PBEsol+D3 run on trigonal InGaPAs (P3m1), -2.4% biaxial strain in the (0001) plane finished: lowest ω_opt(Γ) (< 0 if imaginary) = 40.67 cm⁻¹
PBE+D3(BJ) run on trigonal TaSn2S6 (P-3m1) finished: volumetric mass density = 5.330 g/cm3, mean nearest-neighbour distance = 2.538 Å, unit-cell parameter a = 3.555 Å, lattice parameter c = 17.39 Å, mean distance between the sulfur site and the 3 closest atoms = 2.538 Å
GGA-PBE run on calcite-type indium borate (R-3c) finished: cell volume per atom = 11 Å³/atom; vs measured: volume = 10.36 Å³/atom (296 K, diffraction)
GGA-PBEsol run on rock-salt ZrC (Fm-3m), +0.8% biaxial strain in the (110) plane finished: density of electronic states g(E) within roughly 0.2 eV on either side of the Fermi level = 0.154 states/eV per atom, average Fermi velocity = 5.462 10⁵ m/s, E_strained − E_unstrained = 2.519 meV/atom, avg. in-plane stress (+ = tension) = 4.019 GPa
HSE run on BaPbSn2F8, 2D slab, -1.5% biaxial strain in its plane finished: theoretical minimum vertical band gap = 5.483 eV
PET-OMat-S (machine-learned potential) run on trigonal Co7Cu3 (P3m1) finished: shear modulus (VRH average) = 74.57 GPa, E_VRH = 195.3 GPa, elastic stiffness constant C11 = 293.7 GPa, elastic stiffness constant C12 = 139.4 GPa, elastic stiffness constant C13 = 90.23 GPa, elastic stiffness constant C33 = 310.3 GPa
EAM (force field) run on fluorite-type Al2Cu (Fm-3m), -2% biaxial strain in the (001) plane finished: cell volume per atom = 15 Å³/atom; vs measured: unstrained Al2Cu (I4/mcm): volume = 14.96 Å³/atom (diffraction)
GGA-PBE run on monoclinic La5YO9 (Cm) finished: theoretical minimum vertical band gap = 3.946 eV